Computed values

LDA predicts that MgZnO2 (Pmc21) (remark: doubtful: it includes the strain energy of another functional's geometry) has an energy of formation of -2.35 eV/atom.
SevenNet-l3i5 (machine-learned potential) predicts that nitrogen at the oxygen position (next to 2 Nb) in NbZrO$_{4}$ (P$\bar{4}$m2) (1 in 16) has a substitution energy of 2.37 eV.
LDA gives Ba2HfTaO6 (P4/mmm) (remark: doubtful: it includes the strain energy of another functional's geometry) an energy of formation of -3.49 eV/atom.
PBEsol predicts that arsenic at the silicon position in ordered Ge$_{0.875}$Si$_{0.125}$ (R3) (1 in 4) has a lattice constant a of 9.777 Å, a lattice constant c of 6.013 Å, a mean distance from the doped site to its 4 nearest neighbours of 2.524 Å and a change in volume per atom of 0.879 %.
SevenNet-l3i5 (machine-learned potential) predicts that carbon at the nitrogen position (site 1 of 4) in α-trigermanium tetranitride (1 in 16) has a substitution energy of 2.16 eV.
PBEsol gives V$_{2}$CSi (R$\bar{3}$m) an energy of formation of -0.52 eV/atom.
GFN1-xTB (tight binding) gives gallium at the silicon position in ordered Ge$_{0.75}$Si$_{0.25}$ (P$\bar{4}$m2) (1 in 16) a calculated gap between filled and empty levels of 0.000 eV.
MACE-MPA-0 (machine-learned potential) gives LiTaO3 (P4/mbm) an energy of formation of -2.79 eV/atom. As measured, LiTaO3 (rhombohedral, R3c) has a formation enthalpy of -1416 kJ/mol (powder, 298 K, oxide melt solution calorimetry with thermochemical cycle).
rev-vdW-DF2 predicts that a two-dimensional crystal of α-stannous selenide (Pnma) (2 layers) has a cleavage energy of 0.51 J/m2.
PBE predicts that a neutral missing aluminum atom in ordered In$_{0.5}$Ga$_{0.25}$Al$_{0.25}$P (Pmm2) (32-atom cell) (remark: doubtful: the moment doesn't fit the electron count, so bands are partly filled on this k-mesh) has a calculated widest gap near the Fermi level of 0.966 eV and a calculated gap between filled and empty levels of 0.000 eV. In the lab, undoped In0.5Ga0.25Al0.25P (alloy, F-43m) shows a band gap of 2.25 eV (disordered alloy, at direct-indirect crossover composition).
PBE gives ordered YSc$_{0.5}$In$_{1.5}$N$_{3}$ (Pm) a mean electron mass of 0.29 m_e.
HSE06@PBE predicts that ordered InBr$_{0.5}$I$_{0.5}$ (Amm2) has a calculated band gap of 1.51 eV.
SevenNet-0 (machine-learned potential) gives nitrogen at the oxygen position (site 1 of 4) in Sn$_{5}$CdO$_{6}$ (Pmm2) (1 in 12) (remark: doubtful: it includes the strain energy of another functional's geometry) a substitution energy of 3.52 eV.
r2SCAN+rVV10 gives a two-dimensional crystal of PtSnS$_{4}$ (P2/m) (1 layer) an electron affinity of 4.96 eV.
PBE0@PBE gives the (11-20) surface of Ga3PAs2 (P3m1) (5.9 Å film) a calculated smallest direct gap of 1.929 eV.
HSEsol predicts that a (11$\bar{2}$0)-oriented surface of SnGe$_{2}$Se$_{2}$Te (P3m1) (8.3 Å film) has an electron affinity of 4.07 eV.
MACE-MPA-0 (machine-learned potential) predicts that zinc blende gallium monophosphide has a volume of 20.9 Å³/atom. In experiments on it, the volume is 20.24 Å³/atom (diffraction).
PBE predicts that Ti2FeCo2Ga (Cmcm) has a density of states within about 0.4 eV of the Fermi level of 1.142 states/eV per atom, a spin polarisation near the Fermi level of -20.59 %, a largest spin moment on one atom of 1.825 μB and an energy of mixing from Ti2Fe3Ga and Ti2Co3Ga in the P63/mmc structure of 13.88 meV/atom.
optB88-vdW gives I substituting for Se (site 1 of 3) in HfPtSe3Te (Pm) (16.7% I) a density of states within about 0.4 eV of the Fermi level of 0.444 states/eV per atom.
LDA gives neutral hydrogen at an interstitial site in rubidium hexachloroplumbate(IV) (Fm$\bar{3}$m) (36-atom cell) (remark: doubtful: the moment doesn't fit the electron count, so bands are partly filled on this k-mesh) a calculated widest gap near the Fermi level of 0.355 eV and a calculated gap between filled and empty levels of 0.000 eV.
PBE+D3(BJ) predicts that a two-dimensional crystal of titanium(III) oxybromide (Pmmn) (1 layer) has a density of states within about 0.2 eV of the Fermi level of 0.530 states/eV per atom.
PBEsol gives Pb2HfZrO6 (Imm2) a mean electron mass of 0.33 m_e.
vdW-DF-cx predicts that the (001) surface of CoPtNi (P2/m) (12.8 Å film) has a work function of 4.97 eV.
LDA gives AlB3P4 (P-43m) (remark: doubtful) a mean electronic relative permittivity of 9.991 and a long-wavelength refractive index (mean over directions) of 3.161.